First-principles data

With LAK, we obtain for Al3La2Pd4Si (space group P-4m2) (remark: doubtful) a density of states within about 0.2 eV of the Fermi level of 0.562 states/eV per atom.

Calculations on Al6CuIr2Ni (space group Amm2) with WC yield a density of states within about 0.2 eV of the Fermi level of 0.338 states/eV per atom.

Calculations on PtSe6SnV (space group P3m1) with rev-vdW-DF2 yield a density of states within about 0.2 eV of the Fermi level of 0.371 states/eV per atom, a spin polarisation near the Fermi level of 71.63 % and a largest spin moment on one atom of 1.437 μB.

With PBEsol, we obtain for C4Nb2Ti3 (space group C2/m) ((010) biaxial strain, ε = -2.4%) a density of states within about 0.2 eV of the Fermi level of 0.343 states/eV per atom, an energy relative to the unstrained cell of 23.99 meV/atom and a mean in-plane stress, positive in tension of -13.83 GPa.

With mBEEF, we obtain for NbPt (space group P2/m) (+1.12% [001]/[010] shear strain) a density of states within about 0.2 eV of the Fermi level of 0.500 states/eV per atom, an energy relative to the unstrained cell of 0.618 meV/atom and a shear stress of 1.114 GPa.

With PBEsol, we obtain for TaNbV2O6 (space group R3) (no spin) a density of states within about 0.2 eV of the Fermi level of 0.964 states/eV per atom and an energy relative to the ferromagnetic start of 184.3 meV per V atom.

Calculations on BePbS2 (space group R-3m) (pressure: 1.5 GPa) with revTPSS yield a density of states within about 0.2 eV of the Fermi level of 0.077 states/eV per atom.

Calculations on LaMnP2 (space group R-3m) with optB88-vdW yield a density of states within about 0.2 eV of the Fermi level of 0.742 states/eV per atom, a mean Fermi velocity of 3.293 10⁵ m/s, a spin polarisation near the Fermi level of -11.66 % and a largest spin moment on one atom of 2.897 μB.

With v2-sregTM, we obtain for Ti5Al (space group Cmmm) (+1.6% biaxial strain in the (001) plane, other dimensions held) (remark: doubtful: the average over energy may be far from the value at the Fermi level itself, and can even change the other way) a density of states within about 0.2 eV of the Fermi level of 1.290 states/eV per atom.

Calculations on Nb3SnC (space group Cmcm) (+1% biaxial strain in the (100) plane) with PBEsol (remark: doubtful) yield a density of states within about 0.2 eV of the Fermi level of 0.681 states/eV per atom and an energy relative to the unstrained cell of 1.862 meV/atom.

With PBEsol+U, we obtain for AuLuPd4 (space group F-43m) a density of states within about 0.2 eV of the Fermi level of 0.611 states/eV per atom.

With rVV10, we obtain for RuI3 (space group C2/m) a density of states within about 0.2 eV of the Fermi level of 1.149 states/eV per atom, a spin polarisation near the Fermi level of -42.78 %, a shear modulus (Hill average) of 10.73 GPa, a Young's modulus (Hill average) of 27.53 GPa, a largest spin moment on one atom of 0.599 μB and a Poisson's ratio (Hill average) of 0.283.

With HSE06, we obtain for Mo3Pd (space group Pm-3n) a density of states within about 0.2 eV of the Fermi level of 0.669 states/eV per atom.

When MnNi3 (phase not stated) is measured, the ordered moment is 3.2 μB (for Mn, ordered alloy, approximate, neutron diffraction and magnetization). With HSE06, we obtain for MnNi3 (space group I4/mmm) a density of states within about 0.2 eV of the Fermi level of 0.285 states/eV per atom, a spin polarisation near the Fermi level of -33.13 % and a largest spin moment on one atom of 3.859 μB.

Calculations on Cu2PbTe3 (space group Imm2) with r2SCAN yield a density of states within about 0.2 eV of the Fermi level of 0.534 states/eV per atom.

With vdW-DF3-opt1, we obtain for Sc4PdPt2Ga (space group R-3m) a density of states within about 0.2 eV of the Fermi level of 0.604 states/eV per atom.

Calculations on Ti2Tl3 (space group Fdd2) (+3.6% shear strain between [001] and [010]) with MGGAC yield a density of states within about 0.2 eV of the Fermi level of 0.648 states/eV per atom.

Calculations on CoIrLu2 (space group P4/mmm) (pressure: 10 GPa) with LDA yield a density of states within about 0.2 eV of the Fermi level of 0.423 states/eV per atom, a mean Fermi velocity of 3.781 10⁵ m/s and a largest spin moment on one atom of 0.000 μB.

With TM, we obtain for AgCu (space group P2_1/m) (uniaxial [001] strain of -1.5%) a density of states within about 0.2 eV of the Fermi level of 0.320 states/eV per atom.

With WC, we obtain for AuPd2CuSn2 (space group P3m1) a density of states within about 0.2 eV of the Fermi level of 0.336 states/eV per atom.

With PBEsol, we obtain for Sr3Li4Si2 (space group C2/m) a density of states within about 0.2 eV of the Fermi level of 0.364 states/eV per atom.

With r2SCAN, we obtain for In4NP2As (space group Pmm2) a density of states within about 0.2 eV of the Fermi level of 0.020 states/eV per atom.

Calculations on HfGe2 (space group P6/mmm) with LDA yield a density of states within about 0.2 eV of the Fermi level of 0.518 states/eV per atom and a mean Fermi velocity of 6.991 10⁵ m/s.

When Ni0.5Pt0.5 (alloy, Fm-3m) is measured, the ordered moment is 0.28 μB (for Ni, magnetic diffuse neutron scattering). Calculations on L10 NiPt (space group P4/mmm) with PBEsol yield a density of states within about 0.2 eV of the Fermi level of 1.583 states/eV per atom, a mean Fermi velocity of 3.063 10⁵ m/s, a spin polarisation near the Fermi level of -37.31 % and a largest spin moment on one atom of 0.633 μB.